First-principles data

ScHfRu$_2$ intermetallic in Fm$\bar{3}$m, No. 225 was studied in r2SCAN, where its theoretical band-gap energy equals 0.00 eV.

Within r²SCAN+rVV10, Ba$_2$IrSnN (barium iridium tin nitride) in P4/mmm, No. 123 is found to have a 5p orbital population per Ba atom (occupied states) of 6.0, a normalized first moment of the occupied Ba 5p projected density of states about E$_F$ of -13.44 eV, a 5d orbital population per Ir atom (occupied states) of 7.6, a normalized first moment of the occupied Ir 5d projected density of states about E$_F$ of -2.46 eV, a 5s orbital population per Sn atom (occupied states) of 1.8 and a normalized first moment of the occupied Sn 5s projected density of states about E$_F$ of -6.70 eV.

Within r2SCAN, Pd$_5$Te$_6$ (palladium telluride) in C2/m, No. 12 is found to have a Re(ε) at 633 nm of -17 and an ε$_2$ at 633 nm of 9.7.

Within r²SCAN+rVV10, Ba$_3$TlBr (barium thallium bromide) in P2$_1$/m, No. 11 is found to have a thallium electric field gradient (V$_{zz}$) of -17.5 ×10²¹ V/m², an asymmetry parameter of the electric field gradient at Tl of 0.14, a bromine electric field gradient (V$_{zz}$) of -2.73 ×10²¹ V/m², an asymmetry parameter of the electric field gradient at Br of 0.43, a magnitude of C$_Q$(Br) of 20.4 MHz and a highest NQR transition frequency for Br of 10.5 MHz.

Pd$_9$Cu$_2$Bi intermetallic in P4/mmm, No. 123 was studied in r2SCAN, where its formation enthalpy equals -0.11 eV per atom.

Ca$_2$NF in I4$_1$/amd, No. 141 was studied in r2SCAN, where its energy separation between the two highest valence bands equals 0.00 eV.

Within r²SCAN+rVV10, Tl$_3$PmDy$_2$Se$_6$ (thallium promethium dysprosium selenide) in C2/m, No. 12 is found to have an average volume per atom of 28.9 A^3/atom.

Within r2SCAN, ZnHf(SO$_4$)$_3$ in R3c, No. 161 is found to have a m$_n$* parallel to the (001) plane of 4.0 mₑ and an effective electron mass in the c direction of 3.6 mₑ.

Within r2SCAN, Ca$_2$CuFeO$_3$S in P4/nmm, No. 129 is found to have a 3p orbital population per S atom (occupied states) of 5.2 and a barycentre of the filled part of the S 3p band referenced to the valence band edge E$_v$ of -3.88 eV.

LiAg$_3$HfTe$_4$ (lithium silver hafnium telluride) in P$\bar{4}$3m, No. 215 was studied in r²SCAN+rVV10, where its average volume per atom equals 29.7 A^3/atom.

TaPtGa in F-43m was studied in r2SCAN, where its theoretical direct band gap with SOC equals 1.24 eV.

TaNb$_2$W$_2$ intermetallic in Cmcm, No. 63 was studied in r2SCAN, where its 44 component of the elastic stiffness tensor in Voigt notation equals 85.5 GPa, its 55 component of the elastic stiffness tensor in Voigt notation equals 39.6 GPa and its 66 component of the elastic stiffness tensor in Voigt notation equals 47.6 GPa.

Within HSE06, Rb$_2$CuPdF$_6$ (rubidium copper palladium fluoride) in I4/mmm, No. 139 is found to have a theoretical direct gap E$_g$^dir of 3.48 eV.

Within r2SCAN, Ca4AuGa in C2/c is found to have a Re(ε) at 633 nm of -8.9 and an ε$_2$ at 633 nm of 8.3.

The 193Ir Mössbauer effect in IrPtGe$_2$ (iridium platinum germanide) in Pmn2$_1$, No. 31 was studied in r2SCAN, where its Ir Mössbauer shift δ (w.r.t. Ir metal) equals -0.86 mm/s.

Within r2SCAN, the 237Np Mössbauer spectrum of Np2H2SeS in P-3m1 is found to have a δ$_{IS}$ (Np, rel. to NpAl$_2$) of 26 mm/s.

Y2Pt4Ga3Sn in P-4m2 was studied in r2SCAN, where its Re(ε) at 633 nm equals -3.2 and its ε$_2$ at 633 nm equals 14.

La2Ga2Al in C2/m was studied in r2SCAN, where its mean Bader atomic volume of lanthanum equals 25.9 Å3, its mean Bader atomic volume of gallium equals 28.5 Å3 and its mean Bader atomic volume of aluminum equals 17.1 Å3.

Within r²SCAN+U, Mn$_7$V$_5$O$_{16}$ (manganese vanadium oxide) in P2$_1$/c, No. 14 is found to have a valence-band separation E$_{v1}$ − E$_{v2}$ within the VBM spin channel of 0.00 eV.

Within r2SCAN, Zr2Ni2AlSb in I-42d is found to have an E$_{hull}$ of 0.0 meV atom⁻¹, an atomisation energy per atom of 5.24 eV per atom, a crystallographic density D$_x$ of 6.82 g/cm^3 and an energy of formation including the spin-orbit interaction of -0.764 eV per atom.

Within r2SCAN, Rh$_3$PtSn$_2$ intermetallic in Pmc2$_1$, No. 26 is found to have a Fermi-level density of states g(E$_F$) in the presence of SOC of 0.59 per eV per atom.

Y4SnSbN in Cmcm was studied in r²SCAN+rVV10, where its μ_Sn equals -0.04 Bohr magnetons and its μ_Sb equals -0.03 Bohr magnetons.

K$_2$Cr$_2$O$_7$ (potassium chromium oxide) in C2/c, No. 15 was studied in r2SCAN, where its 3p orbital population per K atom (occupied states) equals 6.0, its barycentre of the filled part of the K 3p band referenced to the valence band edge E$_v$ equals -10.57 eV, its 3d orbital population per Cr atom (occupied states) equals 3.9, its barycentre of the filled part of the Cr 3d band referenced to the valence band edge E$_v$ equals -3.38 eV, its 2p orbital population per O atom (occupied states) equals 4.7 and its barycentre of the filled part of the O 2p band referenced to the valence band edge E$_v$ equals -1.86 eV.

Ga$_2$S$_3$ (gallium sulfide) in I4$_1$md, No. 109 was studied in GW (G0W0 from r²SCAN), where its theoretical direct gap E$_g$^dir equals 4.29 eV, its Z$_{VBM}$ equals 0.78, its quasiparticle renormalization factor Z at the CBM equals 0.81, its theoretical energy gap including spin-orbit interaction equals 4.28 eV and its theoretical direct band gap with SOC equals 4.28 eV. When Ga2S3 (monoclinic, Cc) is measured, the band gap is 3.05 eV (single crystal, 300 K, thermoreflectance). When Ga2S3 (α) is measured, the optical gap is 3.42 eV (77 K).